| compound | symmetry | case | lab value | functional | remark | result |
|---|---|---|---|---|---|---|
| In2AlN3 | C2/m | - | - | PET-OMAD-S (machine-learned potential) | - | energy of formation -0.19 eV per atom |
| hcp gold | - | +5.4% shear strain between [1-100] and [0001] | - | MACE-MPA-0 (machine-learned potential) | - | lowest optical phonon at the zone centre (negative if imaginary) 34.64 cm⁻¹ |
| AlCoMo₂ | F4̄3m | - | - | PBE | - | mean Fermi velocity 2.106 10⁵ m/s |
| W₂Hf₃N₅ | R3̄m | - | - | PBEsol | - | density 15.05 g/cm³; mean distance to the nearest neighbour 2.201 Å; lattice constant a 3.144 Å; lattice constant c 37.63 Å; mean distance from the W site to its 6 nearest neighbours 2.189 Å |
| MnKSe₂ | C2/c | - | - | PBE | - | net moment 0.00 μB per atom |
| stannic oxide (SnO₂) | P6₂22 | - | SnO2 (P42/mnm): volume 11.91 Å³/atom (diffraction) | PBE+D3 | - | volume 22.8 Å³ per atom |
| Cr₂CN | R3̄m | spins alternating (11-20) planes | - | PBE | - | volume 8.7 Å³ per atom |
| wurtzite mercuric telluride | P6₃mc | on the lattice of CdTe | unstrained HgTe (F-43m): Poisson's ratio 0.35 (290 K, Hill average from single-crystal stiffnesses), longitudinal speed of sound 2.76 km/s (298 K); unstrained HgTe (zinc blende, F-43m): Debye temperature 142 K (from elastic constants) | PBEsol | - | elastic constant C44 11.10 GPa; Poisson's ratio (Hill average) 0.368; longitudinal speed of sound in a polycrystal 2.821 km/s; transverse speed of sound in a polycrystal 1.288 km/s; elastic Debye temperature 133.6 K |
| tungsten dinitride (WN₂) | P6₃/mmc | - | WN2 (R-3m): volume 13.18 Å³/atom (diffraction) | PBE | - | volume 9.7 Å³ per atom |
| SnTiCa₂O₆ | P4/mmm | - | - | PBE | - | density 4.513 g/cm³; mean distance to the nearest neighbour 2.116 Å; lattice constant a 3.986 Å; lattice constant c 7.936 Å; mean distance from the Ca site to its 12 nearest neighbours 2.815 Å |
| rock-salt TaC | Fm-3m | at 3 GPa | - | RPBE | - | density of states within about 0.2 eV of the Fermi level 0.318 states/eV per atom; mean Fermi velocity 9.532 10⁵ m/s |
| alpha-cristobalite silicon dioxide | P4₁2₁2 | - | volume 14.40 Å³/atom (338 K, diffraction) | SevenNet-0 (machine-learned potential) | - | volume 15.4 Å³ per atom |
| Ru2Ni2CuAl5 | P2/m | - | - | PET-OMat-S (machine-learned potential) | - | volume 12.9 Å³ per atom |
| W3MoSe6Te2 | Pmm2 | +1.8% shear strain between [010] and [001] | - | GW (G0W0@PBE) | - | calculated smallest direct gap 1.118 eV |
| WNbS₂Se₂ | P6̄m2 | - | - | PBE+D3(BJ) | - | volume 19.2 Å³ per atom |
| hexagonal GaInO₃ | P6₃/mmc | +1.5% uniaxial strain along [0001] | unstrained GaInO3 (β-Ga2O3 type, C2/m): band gap 3.3 eV (approximate) | HSE06@PBE | - | calculated band gap 3.09 eV |
| AgInV2O6 | Cmcm | - | - | PBE+U | - | lattice constant a 7.801 Å; lattice constant b 7.408 Å; lattice constant c 7.779 Å |
| lanthanum scandium oxide (LaScO₃) | P3m1 | at 4 GPa | - | r2SCAN | - | mean electron mass 1.05 electron masses |
| SbBN₂ | P6̄m2 | - | - | rVV10 | - | energy of formation 1.55 eV per atom |
| CdBaAsF | P4/nmm | +3% uniaxial strain along [001], other dimensions held | - | r2SCAN | - | hole mass (harmonic mean over directions) 0.420 m_e; energy relative to the unstrained cell 5.272 meV/atom; uniaxial stress, positive in tension 1.915 GPa |
| defect chalcopyrite Al₂CdTe₄ | - | - | - | r2SCAN+rVV10 | - | mean electron mass 0.31 electron masses |
| WZrSnSe₆ | P3m1 | - | - | HSE06 | - | calculated band gap 0.00 eV |
| silver(I) nitrite (AgNO₂) | Imm2 | - | - | rev-vdW-DF2 | - | hole mass (harmonic mean over directions) 1.626 m_e |
| β-cobalt monoaluminide | - | at 6 GPa | CoAl (Pm-3m) at ambient pressure: melting point 1918 K | PBEsol | - | density of states within about 0.2 eV of the Fermi level 0.380 states/eV per atom; mean Fermi velocity 3.067 10⁵ m/s; melting point 2479 K |
| WMoMnB2 | Cmmm | -0.75% biaxial strain in the (001) plane | - | PBEsol | - | longest distance from Mo to its first shell of neighbours 2.325 Å; strain normal to the (001) plane 0.641 % |
| ordered Ta₀.₅Nb₀.₅P | Imm2 | +2% biaxial strain in the (001) plane | - | PBE | - | longest distance from Ta to its first shell of neighbours 2.575 Å; strain normal to the (001) plane -1.852 % |
| NbZrCN | P3m1 | - | - | PBE | - | volume 11.7 Å³ per atom |
| WMoCSi | Pmm2 | +0.5% biaxial strain in the (100) plane | - | LDA | - | density of states within about 0.2 eV of the Fermi level 0.471 states/eV per atom; mean Fermi velocity 3.980 10⁵ m/s; energy relative to the unstrained cell 0.444 meV/atom; mean in-plane stress, positive in tension 1.521 GPa |
| CuSnAl2S5 | P3m1 | at 8 GPa | - | rev-vdW-DF2 | - | lattice constant a 3.487 Å; lattice constant c 14.18 Å; density 4.410 g/cm³; mean distance to the nearest neighbour 2.403 Å; shortest distance from Al to its first shell of neighbours 2.298 Å; longest distance from Al to its first shell of neighbours 2.545 Å |
| Sn₆CoAu₅ | P3̄m1 | - | - | SevenNet-0 (machine-learned potential) | - | energy of formation -0.17 eV per atom |
| Zn₂HgCd₃Te₆ | P3m1 | at 4.5 GPa | - | BLYP | - | hole mass (harmonic mean over directions) 0.188 m_e |
| B2 ZnCu | - | - | - | RPBE | without LO-TO splitting | top optical phonon 185 cm⁻¹ |